Calculated properties

Q: What does MACE-MPA-0 (machine-learned potential) give for monoclinic Ni3Te2 (space group No. 11)?
A: The V/N is 17.5 Å3/atom.
Measurements on Ni3Te2 (P21/m) find a volume of 17.41 Å³/atom (diffraction).

Q: What does DFT (PBE) give for orthorhombic TiPN3 (space group No. 38)?
A: The V/N is 13.0 Å3/atom.

Q: What does rigid-ion Morse (force field) give for orthorhombic GeSiO4 (space group No. 31)?
A: The V/N is 8.9 Å3/atom.

Q: What does DFT (PBE) give for tetragonal Cr2WNbN2 (space group No. 129)?
A: The V/N is 11.0 Å3/atom.

Q: What does DFT (PBEsol) give for orthorhombic KRb2AsCl3F3 (space group No. 42)?
A: The V/N is 24.8 Å3/atom.

Task: estimate the MACE-MPA-0 (machine-learned potential) result for fluorite-type Sn2Pt.
Answer: V/N 23.5 Å3/atom
As measured, it has a volume of 22.19 Å³/atom (diffraction).

Q: What does DFT-LDA give for tetragonal TiZrHfGeO8 (space group No. 82)?
A: The V/N is 10.2 Å3/atom.

Q: What does DFT (PBEsol) give for PtSTe (space group P3m1)?
A: The V/N is 20.2 Å3/atom.

Q: What does DFT (PBEsol) give for Hf2TiNbO8 (space group I-4m2)?
A: The V/N is 10.2 Å3/atom.

Q: What does DFT (PBEsol) give for In4GaPAs4 (space group I-4m2)?
A: The V/N is 26.5 Å3/atom.

Q: What does SevenNet-0 (machine-learned potential) give for TiCoNiSi6 (space group I4mm)?
A: The V/N is 14.5 Å3/atom.

Q: What does SevenNet-0 (machine-learned potential) give for rhombohedral Bi2Nb3Ti3 (space group No. 155)?
A: The V/N is 19.1 Å3/atom.

Task: estimate the DFT (PBEsol) result for orthorhombic SnGeO4 (space group No. 65).
Answer: V/N 10.8 Å3/atom

Q: What does PBE+D3(BJ) give for RbSrCl3 (space group Cmcm)?
A: The V/N is 31.9 Å3/atom.

Q: What does BLYP give for Ni3Au2Ag3Sn4 (space group P2/m)?
A: The V/N is 20.0 Å3/atom.

Task: estimate the DFT (PBEsol) result for rhombohedral AlGa2In2As5 (space group No. 160).
Answer: V/N 24.8 Å3/atom

Q: What does DFT (PBE) give for orthorhombic Hg2Mg2SeTe3 (space group No. 25)?
A: The V/N is 33.8 Å3/atom.

Task: estimate the LAK result for cubic elemental ruthenium (space group No. 225).
Answer: V/N 14.1 Å3/atom
When Ru (P63/mmc) is measured, the volume is 13.55 Å³/atom (diffraction).

Q: What does DFT (r2SCAN) give for CaPt5 (space group P6/mmm)?
A: The V/N is 18.2 Å3/atom.

Task: estimate the PBE+D3(BJ) result for monoclinic Sb4Se3Te3 (space group No. 12).
Answer: V/N 29.2 Å3/atom

Task: estimate the vdW-DF-C09 result for Ca2TiGeN4 (space group I-4).
Answer: V/N 13.6 Å3/atom

Task: estimate the DFT-LDA result for trigonal Sn3SrBa2O9 (space group No. 164).
Answer: V/N 13.5 Å3/atom

Task: estimate the MACE-MPA-0 (machine-learned potential) result for ZrTi5O6 (space group P-6).
Answer: V/N 10.8 Å3/atom

Q: What does SevenNet-0+D3(BJ) (machine-learned potential) give for monoclinic SnPbCaSrO6 (space group No. 8)?
A: The V/N is 13.9 Å3/atom.

Task: estimate the GFN1-xTB (tight binding) result for SnGe (space group I-4m2).
Answer: V/N 28.5 Å3/atom

Q: What does PBE+D3(BJ) give for trigonal VZrHfSe6 (space group No. 156)?
A: The V/N is 22.2 Å3/atom.

Task: estimate the DFT (PBE) result for monoclinic AlSc2GaB2N6 (space group No. 8).
Answer: V/N 10.3 Å3/atom

Q: What does PET-OMAD-S (machine-learned potential) give for TiPdSi2 (space group P21/m) (remark: doubtful: it relaxed to a cell whose proportions differ from the given one's by over 8%)?
A: The V/N is 14.6 Å3/atom.

Task: estimate the PBE+D3(BJ) result for triclinic SeS5 (space group No. 1).
Answer: V/N 23.9 Å3/atom

Task: estimate the PBE+D3(BJ) result for monoclinic Bi3SbTe6 (space group No. 6).
Answer: V/N 33.0 Å3/atom

Q: What does EAM (force field) give for cubic Au7Pd (space group No. 225)?
A: The V/N is 16.7 Å3/atom.

Task: estimate the PBE+D3(BJ) result for gamma-gallium monoselenide (space group No. 160).
Answer: V/N 24.4 Å3/atom
When GaSe (P63/mmc) is measured, the volume is 24.13 Å³/atom (diffraction).